NiCuAl2 (P4/mmm, #123), ε_[001] = +1%, uniaxial; DFT-PBEsol (remark: without LO-TO splitting); top zone-centre optical mode 350 cm-1
SrPbTi2O6 (I-42m, #121); MACE-MPA-0 (machine-learned potential) (remark: without LO-TO splitting); top zone-centre optical mode 773 cm-1
2H-ZnS; PBE+D3(BJ) (remark: without LO-TO splitting); top zone-centre optical mode 339 cm-1; vs experimental value: ZnS (F-43m): highest zone-centre phonon 276.9 cm⁻¹ (inelastic neutron scattering at room temperature)
hexagonal close-packed Ta; RPBE (remark: without LO-TO splitting); top zone-centre optical mode 181 cm-1
CuGaO2 (P3m1); SevenNet-l3i5 (machine-learned potential) (remark: without LO-TO splitting); top zone-centre optical mode 614 cm-1; vs experimental value: CuGaO2 (rhombohedral delafossite, R-3m): highest zone-centre phonon 729 cm⁻¹ (Raman spectroscopy)
TaO2, sheet; PET-OMat-S (machine-learned potential) (remark: without LO-TO splitting); top zone-centre optical mode 660 cm-1
RuNi (P4/mmm, #123), lattice fixed to that of RuIr; MACE-MPA-0 (machine-learned potential) (remark: without LO-TO splitting); top zone-centre optical mode 115 cm-1
ordered Cd0.75Zn0.25S0.75Se0.25 (R3m, #160); PET-OMAD-S (machine-learned potential) (remark: without LO-TO splitting); top zone-centre optical mode 285 cm-1
Sn2BiTaO6 (Amm2, #38); MACE-MPA-0 (machine-learned potential) (remark: without LO-TO splitting); top zone-centre optical mode 752 cm-1
ZrSSe, 2D sheet; DFT-PBEsol (remark: without LO-TO splitting); top zone-centre optical mode 320 cm-1
MnCo2 (P-3m1, #164); DFT (LDA) (remark: without LO-TO splitting); top zone-centre optical mode 324 cm-1
Sb2Te3 (R-3m, #166), (0001) plane strained biaxially by +2%, remaining dimensions unchanged; PET-OMat-S+D3(BJ) (machine-learned potential) (remark: without LO-TO splitting); top zone-centre optical mode 158 cm-1; vs experimental value: unstrained Sb2Te3 (rhombohedral, R-3m): highest zone-centre phonon 165 cm⁻¹ (Raman spectroscopy)
LaHg2 (P6/mmm, #191); DFT-r2SCAN (remark: without LO-TO splitting); top zone-centre optical mode 118 cm-1
HfSn3S8 (R-3m, #166); DFT-PBE (remark: without LO-TO splitting); top zone-centre optical mode 321 cm-1
HfS2 (P-3m1, #164), lattice fixed to that of HfSe2; r2SCAN+rVV10 (remark: without LO-TO splitting); top zone-centre optical mode 309 cm-1; vs experimental value: unstrained HfS2 (P-3m1): highest zone-centre phonon 338 cm⁻¹ (Raman at room temperature)
alpha-BeCl2 (Ibam), +2% biaxial strain in the (100) plane; rVV10 (remark: without LO-TO splitting); top zone-centre optical mode 651 cm-1